First-principles data

Task: estimate the GGA-PBE result for a P-for-S substitution in carrollite (copper cobalt sulfide) (12.5% P).
Answer: a-axis length 9.463 Å, mean distance between the dopant and its 4 nearest neighbours 2.264 Å and change in cell volume per atom -0.318 %

Q: What does HSE06@PBE give for the (100) face of orthorhombic AlIn2N3 (Cmc21) (15.3 Å film)?
A: The electron affinity is 4.1 eV.

Task: estimate the GGA-PBEsol result for SnSiGe2 (Fmm2) (remark: doubtful: it includes the strain energy of another functional's geometry).
Answer: mixing enthalpy with respect to Fmmm SnGe and Fmmm SiGe 25.12 meV atom⁻¹

Task: estimate the GGA-PBEsol result for monoclinic AlGa (Pm).
Answer: average distance from Ga to its 12 nearest neighbors 2.875 Å

Q: What does revPBE give for a (110)-oriented slab of HfRu (about 11 Å thick)?
A: The calculated E_gap is 0.0 eV.

Q: What does rVV10 give for a Hf-for-Nb substitution in trigonal C3NbTaV (P3m1) (1 in 4) (remark: doubtful: the cells may differ in a second way, such as a distortion that only some of them made, so their differences needn't come from the stated change)?
A: The electronic density of states near the Fermi level (within about 0.4 eV) is 0.376 states/eV per atom.

Task: estimate the PBE0 result for trigonal C2SiTi (P3m1) (under +2% of biaxial strain in the (0001) plane (on the ordered crystal's own axes)).
Answer: calculated largest gap near E_F 2.723 eV and calculated energy gap between occupied and unoccupied states 2.723 eV

Task: estimate the PET-MAD-S 1.6 (machine-learned potential) result for a neutral vacancy on the Nb sublattice (next to 3 C and 3 N) in trigonal CN2Nb2W (P3m1) (24-atom cell, from the pure elements).
Answer: formation energy 3.6 eV

Q: What does GGA-PBEsol give for a (110)-oriented slab of AlCu (about 14 Å thick, with Sn for the outermost Al)?
A: The calculated E_gap is 0.0 eV.

Task: estimate the LDA result for orthorhombic perovskite barium titanate.
Answer: a-axis length 3.923 Å, b 5.588 Å and c lattice constant 5.598 Å
In experiments on it, a = 3.99, b = 5.669, c = 5.682 Å (diffraction, on the paper's own axes).

Task: estimate the GGA-PBEsol result for In5PAs4 (I-4m2).
Answer: calculated E_gap 0.0 eV

Q: What does GGA-PBE give for La2Y2N3F3 (Pm)?
A: The formation energy is -2.5 eV per atom.

Task: estimate the revPBE+D3(BJ) result for the (110) face of tetragonal O4SiSn (I41/amd) (7.0 Å film).
Answer: VBM depth below vacuum 7.9 eV

Task: estimate the GGA-PBE result for the (11-20) surface of wurtzite CuCl (P63mc) (5.7 Å film).
Answer: VBM depth below vacuum 5.5 eV

Q: What does LDA give for Sc2AlGaO6 (R3) (remark: doubtful)?
A: The hole conductivity effective mass (directional harmonic mean) is 2.331 m0.

Q: What does GGA-PBE give for tetragonal BiLa4Sb (I4mm)?
A: The formation energy is -0.8 eV per atom.